BaF6Sn (No. 166), -2% uniaxial strain along [11-20]
functional: DFT-PBEsol
mean atomic volume: 14.9 Å³ per atom

Se3SnTeZn2 (No. 8)
functional: DFT-PBEsol
mean atomic volume: 26.4 Å³ per atom

ZnSe (R3m)
functional: MACE-MPA-0 (machine-learned potential)
mean atomic volume: 23.8 Å³ per atom
experimental value: ZnSe (F-43m): volume = 22.76 Å³/atom (diffraction)

CuOSc3 (No. 221)
functional: SevenNet-l3i5 (machine-learned potential)
mean atomic volume: 16.2 Å³ per atom

In5AlAs3Bi3 (P3m1)
functional: DFT (r2SCAN)
mean atomic volume: 32.3 Å³ per atom

Al2Ir6Zn3Zr (No. 71), +1.5% biaxial strain in the (100) plane
functional: DFT (r2SCAN)
mean atomic volume: 14.4 Å³ per atom

Cu2InTe4Y (No. 10)
functional: hybrid DFT (HSE06)
mean atomic volume: 28.4 Å³ per atom

C4Cs2KPt2Rb (No. 8)
functional: HSE12+SOC
mean atomic volume: 27.6 Å³ per atom

Ge3Sb2SeTe5 (No. 160)
functional: rVV10
mean atomic volume: 30.6 Å³ per atom

K2TlVSe4 (I-42m), at 1 GPa
functional: DFT-PBEsol
mean atomic volume: 27.9 Å³ per atom

CaCsFH2 (No. 123)
functional: DFT (r2SCAN)
mean atomic volume: 19.0 Å³ per atom

ilmenite-type LiNbO3 (R-3)
functional: hybrid DFT (HSE06)
mean atomic volume: 11.1 Å³ per atom
experimental value: volume = 11.26 Å³/atom (diffraction)